Simulation summary

VOCl$_2$Br (C2/m, monoclinic) / r²SCAN+D3(BJ) (remark: doubtful) / harmonic mean of the directional hole effective masses: 1.309 m_0
α-vanadium pentoxide / DFT (PBEsol) (remark: without LO-TO splitting) / highest-frequency Γ mode without LO–TO splitting: 1032 1/cm [measured: highest zone-centre phonon = 996 cm⁻¹ (layered V2O5 (PDF 41-1426), powder, operando Raman spectroscopy)]
Mg$_2$Cd$_2$Zn$_2$Te$_5$Se (Pm, monoclinic) / DFT (PBEsol) / m$_e$*: 0.10 m_0
Pd$_9$CdIn$_2$ (P$\bar{3}$m1, trigonal) / DFT-LDA / volume per atom: 15.2 Å³/atom
TaPt$_2$ (Immm, orthorhombic) / HSE06 hybrid DFT (remark: without LO-TO splitting) / highest-frequency Γ mode without LO–TO splitting: 175 1/cm
HfV4Mo3 (P4/mmm) / HSE06 hybrid DFT (remark: doubtful: it includes the strain energy of another functional's geometry) / formation enthalpy: 0.01 eV/atom
Ca$_2$SeTe (P4/mmm, tetragonal) / N12 / volume per atom: 28.4 Å³/atom
NaPtO6I (P312) / WC / volume per atom: 13.5 Å³/atom
Mg2Cd3Te5 (I-4m2), +2.4% uniaxial strain along [100] / r2SCAN meta-GGA / calculated minimum vertical band gap: 1.735 eV [measured: Cd0.6Mg0.4Te (alloy, F-43m): band gap = 2.35 eV (film, 5 K)]
MgPbCdSnTe4 (P2/m) / r2SCAN meta-GGA / a-axis length: 7.657 Å / b lattice parameter: 4.419 Å / c-axis length: 7.667 Å / density ρ: 6.610 g/cc / average distance from each atom to its closest neighbor: 3.082 Å / interaxial angle β in the conventional cell: 109.6 degrees
Zr$_5$TiSn$_2$ (I4/mmm, tetragonal) / DFT-LDA / volume per atom: 20.3 Å³/atom
V$_6$CN$_2$ (P312, trigonal) / PET-OMAD-S (machine-learned potential) / Hill-averaged shear modulus G$_H$: 130.7 GPa / Hill-averaged Young's modulus: 335.2 GPa / elastic stiffness coefficient c$_{11}$: 417.1 GPa / elastic stiffness coefficient c$_{12}$: 164.3 GPa / elastic stiffness coefficient c$_{13}$: 185.0 GPa / elastic stiffness coefficient c$_{33}$: 404.1 GPa
Ga$_3$B$_2$As$_5$ (R3m, rhombohedral) / SCAN (remark: doubtful: it includes the strain energy of another functional's geometry) / formation enthalpy: -0.07 eV/atom
NaBiZr$_2$O$_6$ (R3, rhombohedral) / r2SCAN meta-GGA / volume per atom: 13.7 Å³/atom
Ba$_2$Ni$_2$In (R$\bar{3}$m, rhombohedral) / HSE06 hybrid DFT (remark: without LO-TO splitting) / highest-frequency Γ mode without LO–TO splitting: 197 1/cm
post-perovskite magnesium metasilicate, +2% [010] uniaxial strain / PET-OMat-S+D3(BJ) (machine-learned potential) / energy difference ΔE with respect to the unstrained lattice: 3.980 meV atom⁻¹ / uniaxial tensile stress (negative in compression): 7.707 GPa
1T-PdSe2 (P-3m1), +1% uniaxial strain along [0001] / DFT-LDA / average DOS within approximately ±0.2 eV of the Fermi level: 0.410 states/eV per atom / average electron speed at the Fermi level: 5.891 10⁵ m/s / energy difference ΔE with respect to the unstrained lattice: 0.416 meV atom⁻¹ / uniaxial tensile stress (negative in compression): 0.691 GPa
β-copper aluminum oxide / HSE06 hybrid DFT / volume per atom: 11.1 Å³/atom [measured: CuAlO2 (R-3m): volume = 10.04 Å³/atom (diffraction)]
MgScNS (P4/mmm, tetragonal) / TASK / harmonic mean of the directional hole effective masses: 0.391 m_0
Hg$_2$Zn$_4$S$_5$Se (R3m, rhombohedral), (0001) plane strained biaxially by +1% / HSE06 hybrid DFT / lowest optical phonon frequency at Γ (imaginary shown as negative): 23.75 1/cm
Sr$_2$AgAl (Amm2, orthorhombic) / BEEF-vdW / volume per atom: 33.6 Å³/atom
ZrTiMo (P3m1, trigonal) / DFT (PBEsol) (remark: without LO-TO splitting) / highest-frequency Γ mode without LO–TO splitting: 210 1/cm
ScGa$_2$AlN$_4$ (R$\bar{3}$m, rhombohedral) / HSE12 / calculated minimum vertical band gap: 3.929 eV
InGaAsSb (Pmm2, orthorhombic) / SG4 (remark: without LO-TO splitting) / highest-frequency Γ mode without LO–TO splitting: 232 1/cm
Ta$_3$Mo$_5$ (C2, monoclinic) / EAM (force field) / volume per atom: 16.4 Å³/atom
SrNi$_2$Si$_2$N (I4/mmm, tetragonal), +3% [100] uniaxial strain / HSE06 hybrid DFT / lowest optical phonon frequency at Γ (imaginary shown as negative): 137.2 1/cm
PbBr$_3$ (C2/m, monoclinic), +2.25% shear deformation between [100] and [010] / r²SCAN+rVV10+SOC / calculated minimum vertical band gap: 2.123 eV
YLu$_3$Zn$_2$In$_2$ (I4mm, tetragonal) / rVV10 / average DOS within approximately ±0.4 eV of the Fermi level: 0.644 states/eV per atom
V$_7$Al (Cmmm, orthorhombic) / DFT (PBEsol) (remark: doubtful) / electron-phonon interaction constant lambda: 0.957 / 300 K electron mean free path: 1.400 nm
PtTi$_2$S$_3$Se$_3$ (P3m1, trigonal) / r²SCAN+rVV10 / volume per atom: 20.8 Å³/atom
Sr$_2$CdC$_3$N$_6$ (C2/m, monoclinic) / TPSS / harmonic mean of the directional hole effective masses: 1.288 m_0
Co3Pt (Pm-3m) / HISS (remark: doubtful: the cell isn't fully relaxed) / average DOS within approximately ±0.4 eV of the Fermi level: 0.385 states/eV per atom / spin polarisation near the Fermi level: -60.33 % / largest local spin magnetic moment μ$_{spin}$: 2.237 Bohr magnetons